DFT results

Task: estimate the PBE result for CsCl-type YIn.
Answer: volume 26.7 Å³/atom
In experiments on it, the volume is 27.65 Å³/atom (diffraction).

Q: What does a fit to the RPA's screening (on r2SCAN's bands) give for cubic Ba$_{2}$PBr (Fd-3m, cubic)?
A: The screening wave vector is 1.15 Å⁻¹.

Q: What does r²SCAN give for triclinic Bi$_{3}$O$_{3}$(OH)F$_{2}$ (P1, triclinic) (non-spin-polarized)?
A: The mass per unit volume is 7.25 g/cm^3 and the E$_{coh}$ is 3.82 eV/atom.

Q: What does PBE0 give for monoclinic Si$_{3}$O$_{4}$BrCl$_{3}$ (C2, monoclinic)?
A: The formation enthalpy is -2.17 eV/atom.